DFT results

## W₃Se₄ (P6₃/m, no. 176)
MN15-L results
remark: doubtful: the average over energy may be far from the value at the Fermi level itself, and can even change the other way
electronic DOS in a window of about ±0.4 eV centered on the Fermi energy: 0.520 states/eV per atom

## CaTiSe3 (Pm-3m)
r²SCAN results
mean atomic volume: 24.6 Å^3/atom

## Ni₈FeCo (Cmmm, no. 65)
PBEsol+DMFT results
long-time d-shell moment in the paramagnet (maximum over sites): 2.406 μ_B
maximum short-time (τ = 0) d-shell moment: 2.688 μ_B

## Cu₂ZnGeS₃Te (Aem2, no. 39)
GGA-PBEsol results
electronic DOS in a window of about ±0.4 eV centered on the Fermi energy: 0.111 states/eV per atom
total-energy difference E − E(ordered Cm): 3.343 meV atom⁻¹

## La₂Cu₂Au₃ (C2/m, no. 12), at 2 GPa
r²SCAN results
maximum first-shell bond length around copper: 3.462 angstrom
relative volume change: -2.072 %

## NdCuSi (P4/nmm)
PET-OMat-S (machine-learned potential) results
mean atomic volume: 19.9 Å^3/atom
experiment: NdCuSi (P63/mmc): volume 20.01 Å³/atom (diffraction)

## GeSi₈C (R3m, no. 160)
r²SCAN results
remark: doubtful
electronic DOS in a window of about ±0.2 eV centered on the Fermi energy: 0.043 states/eV per atom

## Ba₄Pb₃O₁₀ (I4/mmm, no. 139)
vdW-DF-cx results
remark: doubtful: it includes the strain energy of another functional's geometry
heat of formation: -2.03 eV per atom

## In₂Ga₃N₅ (R3m, no. 160)
r²SCAN results
a-axis length: 3.321 angstrom
c: 41.06 angstrom
density ρ: 6.461 g cm⁻³
average nearest-neighbor distance: 1.995 angstrom

## Fe₂Co₂Cu₅Au₃ (Cm, no. 8), -1% biaxial strain in the (001) plane
MACE-MPA-0 (machine-learned potential) results
mean atomic volume: 13.5 Å^3/atom

## La₃RuSn (Pm3̄m, no. 221), at 2 GPa
SCAN results
electronic DOS in a window of about ±0.2 eV centered on the Fermi energy: 0.504 states/eV per atom

## CrSCl (Pmmn)
PBEsol+SOC results
net spin moment: 1.00 μB per atom

## NbS₂ (Pa3̄, no. 205)
GFN1-xTB (tight binding) results
mean atomic volume: 17.1 Å^3/atom

## LiAgAl2Se4 (I-4)
MACE-MPA-0 (machine-learned potential) results
heat of formation: -0.86 eV per atom

## CaFeSi₂ (Cmcm, no. 63), at 10 GPa
GGA-PBEsol results
mean atomic volume: 15.2 Å^3/atom

## NiRuAl₃ (Cmcm, no. 63)
vdW-DF results
electronic DOS in a window of about ±0.4 eV centered on the Fermi energy: 0.492 states/eV per atom

## Ba₂Cu₂PSbF₂ (P4mm, no. 99)
r²SCAN results
mean atomic volume: 21.2 Å^3/atom

## KHF₂ (C2/m, no. 12), on the lattice of TlHF2
LC-ωPBE results
theoretical E_gap: 13.72 eV

## HfPdCuIn (F-43m)
HSE results
electronic DOS in a window of about ±0.2 eV centered on the Fermi energy: 0.258 states/eV per atom
mean Fermi speed: 6.830 10⁵ m/s

## Fe₈Ag (I4/mmm, no. 139), -3.6% biaxial strain in the (001) plane
GGA-PBEsol results
electronic DOS in a window of about ±0.2 eV centered on the Fermi energy: 0.928 states/eV per atom
near-E_F spin polarization: -10.00 %
maximum spin magnetic moment on a single atom: 2.429 μ_B
strain-induced change in total energy: 14.94 meV atom⁻¹
mean in-plane normal stress in the tension-positive convention: -6.011 GPa

## Cd4Zn4Se7Te (P3m1)
HSE results
theoretical E_gap: 0.76 eV

## C₁₈H₁₀Cl₂O₂S₂ (P1̄, no. 2), at 2 GPa
rVV10 results
theoretical E_g^dir: 1.161 eV
experiment: C18H10Cl2O2S2 (P-1) at ambient pressure: optical gap 2.08 eV (295 K, optical spectroscopy)

## MoSbO₅ (C2/c, no. 15), at 4 GPa
r²SCAN results
density ρ: 5.964 g cm⁻³
average nearest-neighbor distance: 1.914 angstrom
mean Sb-site bond distance (CN = 4): 1.975 angstrom

## CSe2 (P42/mnm), at 1 GPa
rVV10 results
CBM effective mass: 0.70 m₀